When VNbZrCaO₈ (space group I4̄m2) is calculated with SevenNet-l3i5 (machine-learned potential), the single-crystal elastic constant C44 is 23.04 GPa, the max. Γ phonon freq. (computed cell) is 894.6 cm^-1, the mixing enthalpy with respect to I4̄m2 CaZrV₂O₈ and I4̄m2 CaZrNb₂O₈ is -12.87 meV/atom, the ν_VRH is 0.368, the polycrystalline longitudinal elastic wave velocity v_l is 6.607 km/s and the shear sound speed (polycrystalline) is 3.017 km/s.

We ran EAM (force field) on Al₄Cu₅Co (space group C2/m) and found that its minimum optical phonon frequency ω_min at the Γ point (imaginary modes negative) is 15.38 cm^-1.

We ran DFT-r2SCAN on the (101) surface of MnFe2Ni3 (space group P4/nmm) (9.9 Å film) and found that its DOS within ~0.2 eV of E_F is 0.576 states/eV per atom, its spin polarization around the Fermi energy is -42.77 % and its maximum atom-resolved spin moment is 4.050 μB.

We ran HISS on a (112̄0) slab of Al₂PtCa (thickness ≈ 9 Å, indices referred to the ordered cell, Mg substituted for the outermost Al) and found that its work function is 3.57 eV.

We ran mTASK on a two-dimensional crystal of HfSSe (space group C2/m) (thickness 1 layer) and found that its calculated band gap E_g is 1.67 eV.

When a substitutional gold impurity at the tin site (AuSn) in A15 niobium-tin (space group Pm3̄n) (1 out of 8) is calculated with DFT-r2SCAN, the substitution energy is 0.63 eV.

When a substitutional niobium impurity at the silicon site (NbSi) in magnesium orthosilicate (space group Cmc2₁) (1 out of 6) is calculated with r2SCAN+rVV10, the net magnetic moment of the simulation cell (spin only) is 1 μB and the maximum atom-resolved spin moment is 0.457 μB.

We ran DFT-PBEsol on In₄NiCoSc₆ (space group I4/mmm) and found that its crystal density is 6.032 g/cm3, its mean nearest-neighbour distance is 2.889 Å, its lattice constant a is 4.489 Å, its c-axis lattice parameter is 23.13 Å, its average distance from Co to its 8 nearest neighbors is 2.694 Å and its average distance from Ni to its 8 nearest neighbors is 2.694 Å.

We ran DFT-PBEsol on the (010) surface of Fe3Si4 (space group C2/m) (9.0 Å film) (remark: doubtful: the cells may be in different spin or electronic states, so their differences needn't come from the stated change) and found that its total magnetic moment per atom is 0.25 μ_B/atom.

When AgMgSr(001) surface (space group Pnma) (8.8 Å thick film) is calculated with DFT-r2SCAN (remark: doubtful), the DOS within ~0.2 eV of E_F is 0.688 states/eV per atom.

We ran DFT-PBEsol on MoZrN(101) surface (space group P4/nmm) (11.8 Å thick film) and found that its E_surf is 3.32 J/m^2.

When Te substituting for P in Ta4CoP (space group P4/mcc) (1 in 4) is calculated with r2SCAN+rVV10, the DOS within ~0.4 eV of E_F is 0.619 states/eV per atom.

We ran DFT-r2SCAN on the (11-20) surface of Ag6Al (space group R-3) (3.8 Å film) and found that its mean nearest-neighbour distance is 2.743 Å, its slab thickness between the outermost nuclei is 2.966 Å and its minimum interatomic distance is 2.731 Å.

When Ti2Sn (space group I4/mmm) is calculated with DFT-PBEsol, the DOS within ~0.2 eV of E_F is 1.066 states/eV per atom and the mean carrier speed at the Fermi energy is 1.877 10⁵ m/s.

We ran DFT-HSE06 on a neutral copper vacancy (VCu) (site 1 of 5) in Cu₁₅Ni (space group P6̄m2) (48 atoms per supercell) and found that its DOS within ~0.4 eV of E_F is 0.251 states/eV per atom.

We ran TASK on Cu₄BaP₂ (space group P2/m) and found that its DOS within ~0.4 eV of E_F is 0.320 states/eV per atom.

When Ag substituting for Ru in RuO2 (space group Pa-3) (1 in 8) is calculated with DFT-r2SCAN, the DOS within ~0.4 eV of E_F is 0.551 states/eV per atom.

We ran rVV10 on TaZr₂Ge₂(101) surface (space group P4/mbm) (9.9 Å thick film) and found that its work function is 3.99 eV.

We ran vdW-DF-cx on ZnBa(110) surface (space group Pm3̄m) (16.9 Å thick film) (remark: doubtful: it includes the strain energy of another functional's geometry) and found that its E_surf is 0.84 J/m^2.

When Ag₄Pt₇ (space group C2/m) is calculated with DFT-HSE06, the DOS within ~0.4 eV of E_F is 0.556 states/eV per atom.

We ran PET-OMAD-S (machine-learned potential) on V₄C₂PS(112̄0) surface (space group P6̄m2) (4.6 Å thick film) and found that its E_surf is 2.41 J/m^2.

When CrV(111) surface (space group Fd3̄m) (10.0 Å thick film) is calculated with DFT-r2SCAN, the work function is 4.09 eV.

We ran DFT-r2SCAN on a (110) slab of namansilite (MnNaSi₂O₆) (12.6 Å thick film) and found that its EA is 5.12 eV.

When a substitutional gallium impurity at the germanium site (GaGe) (next to 1 Ge and 3 Si) in SnGeSi₄ (space group P3m1) (1 out of 6) is calculated with DFT-PBEsol, the substitution energy is -0.09 eV.

We ran r2SCAN+rVV10 on a substitutional bromine impurity at the chlorine site (BrCl) (next to 2 Cd and 2 Sr) in CdPbSrO₂Cl₂ (space group Cm) (1 out of 8) and found that its substitution energy is 0.34 eV.

When Ru₃TiSc₂Si₃(010) surface (space group Amm2) (17.4 Å thick film) is calculated with DFT-PBEsol, the work function is 3.87 eV.

When a substitutional tungsten impurity at the niobium site (WNb) (next to 3 C and 3 N) in Nb₂TaCN₂ (space group P6̄m2) (1 out of 16) is calculated with DFT-r2SCAN, the lattice constant a is 2.999 Å, the c-axis lattice parameter is 16.58 Å, the average distance from the impurity site to the 6 nearest atoms is 2.184 Å and the relative change in mean atomic volume is -0.369 %.

We ran r2SCAN+SOC on Ru₃Sc₄Si(110) surface (space group P4/mmm) (6.9 Å thick film) (remark: doubtful: it includes the strain energy of another functional's geometry) and found that its E_surf is 1.93 J/m^2.

When ordered Hf₀.₅Ti₀.₅Ag₅ (space group I4/mmm) is calculated with DFT (LDA), the calculated band gap E_g is 0.00 eV.

When the (100) surface of AuCu2Zn (space group I4/mmm) (5.6 Å film) is calculated with rMS-RPBEl, the calculated band gap E_g is 0.00 eV.

In the lab, AlTa2C (211 MAX phase, P63/mmc) shows a Young's modulus of 292 GPa. In the lab, AlTa2C (P63/mmc) shows a shear modulus of 121 GPa (polycrystal, experiment). We ran SevenNet-l3i5 (machine-learned potential) on AlTa₂C (space group R3m) and found that its G_VRH is 64.08 GPa, its E_VRH is 171.6 GPa, its single-crystal elastic constant C11 is 254.2 GPa, its single-crystal elastic constant C12 is 131.6 GPa, its single-crystal elastic constant C13 is 137.0 GPa and its single-crystal elastic constant C33 is 281.3 GPa.

We ran HSE12s on O substituting for C in ZrTaAlC (space group P63mc) (12.5% O) and found that its DOS within ~0.4 eV of E_F is 0.276 states/eV per atom.